crystal; space group; system; theory; remark; result; experiment
Sr2AlTaO6; P4/mmm, tetragonal; -1% equibiaxial strain in (001); PET-MAD-S 1.6 (machine-learned potential); -; "energy relative to the unstrained cell 2.922 meV/atom; mean in-plane stress, positive in tension -3.980 GPa"; -
LaC6; Pm-3m, cubic; cell parameters taken from LaB6; r2SCAN+rVV10; -; calculated band gap 0.00 eV; -
In2TeS; Ima2, orthorhombic; 4 GPa; WC; -; calculated band gap 0.00 eV; -
W; -; -; GGA-PBEsol; -; volume 15.7 Å³ per atom; volume 15.85 Å³/atom (298 K, diffraction)
TaSiC2; P3m1, trigonal; -; PET-MAD-S 1.6 (machine-learned potential); without LO-TO splitting; highest zone-center phonon frequency 773 cm⁻¹; -
2H-CrSe2; -; +2% equibiaxial strain in (0001); rVV10; -; calculated smallest direct gap 0.628 eV; CrSe2 (1H (trigonal prismatic) monolayer, P63/mmc): band gap 0.75 eV (monolayer, film, nanostructure, scanning tunneling spectroscopy)
SiO2; P6522; -; revPBE; -; calculated smallest direct gap 5.995 eV; SiO2 (P42/mnm): optical gap 8.75 eV (single crystal, 290 K, optical absorption threshold)
GeTe; -; sheet, -1% biaxial strain in its plane; HSE06@PBE; -; electron affinity 3.16 eV; -
B1 SrTe; -; +0.8% equibiaxial strain in (001); GGA-PBE; -; volume 38.2 Å³ per atom; -
Ba2PbZr3O9; P4/mmm, tetragonal; -; GGA-PBEsol; -; calculated band gap 3.29 eV; -
ZrNbN2; P3m1, trigonal; -; GGA-PBE; -; "lattice constant a 3.193 Å; lattice constant c 15.52 Å; density 7.712 g/cm³; mean distance to the nearest neighbour 2.243 Å"; -
Pb3ZrTi2O9; P4mm, tetragonal; -; PBEsol+U; -; mean electron effective mass 0.33 electron masses; -
HfTiN2; P-6m2, hexagonal; -; MS2; -; density of states within about 0.2 eV of the Fermi level 0.282 states/eV per atom; -
HfNi2Si2; I4/mmm, tetragonal; -; GGA-PBE; -; volume 13.6 Å³ per atom; -
LaYIn2O6; P3m1, trigonal; 6 GPa; r²SCAN; -; "lattice constant a 3.628 Å; lattice constant c 11.46 Å; density 7.034 g/cm³; mean distance to the nearest neighbour 2.245 Å; shortest distance from O to its first shell of neighbours 2.147 Å; longest distance from O to its first shell of neighbours 3.116 Å"; -
GeZnO2; P4/nmm, tetragonal; -; MACE-MPA-0 (machine-learned potential); doubtful: it includes the strain energy of another functional's geometry; formation energy -1.20 eV per atom; -
Zr2OsCo3; R-3m, rhombohedral; -; MACE-MPA-0 (machine-learned potential); -; bulk modulus 189 GPa; -
AlAs; -; 2 GPa; GW (G0W0@LDA); -; calculated band gap 1.90 eV; AlAs (F-43m) at ambient pressure: band gap 2.16 eV (298 K)
Ga4P3N; P-43m; -; GGA-PBE; -; bulk modulus 89 GPa; -
RbCrTe2O8; P321, trigonal; -; PBE+U; -; volume 19.4 Å³ per atom; -
Y4PSe3; Pm-3m; -; GGA-PBE; -; bulk modulus 82 GPa; -
GeSb2Se2Te2; -; 2D form, uniaxial strain of +0.75% parallel to the shortest primitive vector; LAK; doubtful; ionization potential 5.70 eV; -
Fe6TeSe5; R3; at 4 GPa; PET-OMat-S (machine-learned potential); doubtful: it relaxed to a cell whose proportions differ from the given one's by over 8%; volume 15.1 Å³ per atom; -
Pb4HfZrSn2O12; Amm2, orthorhombic; -1% equibiaxial strain in (100); GGA-PBEsol; -; "longest distance from O to its first shell of neighbours 2.170 Å; strain normal to the (100) plane 0.644 %"; -